First-principles data

| crystal | space group | system | measured | method | remark | cell volume per atom [Å3/atom] |
|---|---|---|---|---|---|---|
| LiTaO2 | P63/mmc | - | - | LDA+U | - | 9.2 |
| NaAlO2 | I-42d | - | - | M06-SX | - | 12.1 |
| Ag2PbSnCl6 | R3 | - | - | TM | doubtful: it relaxed to a cell whose proportions differ from the given one's by over 8% | 26.3 |
| MgHgTe2 | P3m1 | - | - | LDA+SOC | - | 32.7 |
| Fe3Ru3Zr2HfSi3 | Imm2, no. 44 | - | - | DFT-r2SCAN | - | 13.8 |
| FeSc5S6 | P-31m, no. 162 | - | - | DFT-PBEsol | not the ground state | 16.7 |
| ZrHf2S2Se4 | C2/m, no. 12 | - | - | rVV10 | - | 24.9 |
| Li2RbO3 | Imm2, no. 44 | - | - | DFT-PBEsol | - | 14.1 |
| In5NP4 | R3m | - | - | SevenNet-0 (machine-learned potential) | - | 24.1 |
| PdPt2Ni | P4/mmm, no. 123 | - | - | DFT (LDA) | doubtful | 13.5 |
| Au2RaCl6 | Immm, no. 71 | - | - | PET-MAD-S 1.6 (machine-learned potential) | - | 28.1 |
| RhIrCr2 | P4/mmm, no. 123 | - | - | DFT-HSE06 | - | 12.5 |
| Cd3S2Se | Immm, no. 71 | at a pressure of 1.5 GPa | - | DFT-HSE06 | - | 20.8 |
| IrKS2 | R-3m, no. 166 | - | - | MS-B86bl | - | 24.2 |
| rhombohedral praseodymium orthoaluminate | - | - | volume = 10.78 Å³/atom (diffraction) | PBEsol+U | - | 10.6 |
| TiTaSiC3 | P3m1, no. 156 | - | - | DFT-HSE06 | - | 12.4 |
| Fe2LaSi2 | I4/mmm, no. 139 | - | - | optB86b-vdW | - | 16.1 |
| strontium monosulfide | R3m, no. 160 | - | SrS (Fm-3m): volume = 27.26 Å³/atom (diffraction) | vdW-DF-cx | - | 27.0 |
| Ta3Si4 | I4/mmm | - | - | r²SCAN+rVV10+SOC | - | 15.0 |
| ordered Sn0.125Si0.875 | Cm, no. 8 | (001) in-plane biaxial strain of -1.6% | - | DFT-HSE06 | - | 21.2 |
| ScCuTe2 | I-42d, no. 122 | - | - | DFT-PBEsol | - | 29.4 |
| tungstyl chloride | Pmc21, no. 26 | (100) in-plane biaxial strain of -3% | - | rVV10 | - | 22.8 |
| Al8Pt3Ni | Pm-3m, no. 221 | - | - | DFT-r2SCAN | - | 16.6 |
| SnAs2Te4 | R-3m, no. 166 | - | - | optB88-vdW | - | 31.0 |